First-principles data

- B3N2P (I-4m2), +1.5% biaxial strain in the (110) plane: PET-MAD-S 1.6 (machine-learned potential) E(ε) − E(0) 6.646 meV atom⁻¹, average in-plane stress (tensile positive) 9.120 GPa
- ottemannite (Sn2S3), +1.5% strain along the [010] axis, no transverse cell relaxation: HSE lowest zone-center optical phonon frequency (negative if imaginary) 21.57 cm⁻¹
- Nb3In (P4/mmm): rev-vdW-DF2 (remark: doubtful) average DOS within approximately ±0.2 eV of the Fermi level 0.644 states/eV per atom, average electron speed at the Fermi level 2.984 10⁵ m/s
- Zn2Ga2O5 (R3m), +3% equibiaxial strain in (10-10), other strain components zero: GGA-PBEsol average in-plane stress (tensile positive) 9.929 GPa
- Co2Ni3Ru3 (Immm): HSE total magnetic moment per atom 1.5 μB/atom
- Ga2SeS (R3m), +2% biaxial strain in the (0001) plane: rev-vdW-DF2 computed Eg^dir 0.651 eV
- Ba2LaBiO6 (C2/m), -1.5% strain applied along the [010] axis: r²SCAN computed Eg^dir 2.737 eV [measured: unstrained Ba2LaBiO6 (monoclinic double perovskite, C2/m): optical gap 1.77 eV (powder, diffuse reflectance)]
- BaSi2 (P6/mmm), -0.5% strain applied along the [11-20] axis: HSE computed bandgap energy 0.0 eV [measured: unstrained BaSi2 (Pnma): band gap 1.24 eV (diffuse reflectance)]